Calculated properties

compound  symmetry  system  experiment  method  remark  result
cubic BaF<sub>2</sub>  No. 225  uniaxial strain ε = +3% along [110]  unstrained BaF2 (fluorite, Fm-3m): highest zone-centre phonon = 240.9 cm⁻¹ (single crystal, 300 K, Raman spectroscopy)  DFT-PBEsol  without LO-TO splitting  top zone-centre optical mode 245 cm^-1
Bi1 Ca1 N1 Sr2  No. 123  -  -  PET-OMAD-S (machine-learned potential)  doubtful: the cell and its end members may not have kept one structure  mixing energy relative to Ca<sub>3</sub>NBi and Sr<sub>3</sub>NBi in the Pm-3m structure 13.87 meV per atom
zinc-blende AlN  -  -  band gap = 5.34 eV (zinc blende, indirect)  hybrid DFT (HSE06)  -  computed E<sub>gap</sub> 4.57 eV
epsilon-TiH<sub>2</sub>  -  -  bulk modulus = 142 GPa (powder, synchrotron X-ray diffraction to 90 GPa)  DFT-PBEsol  -  incompressibility 151 GPa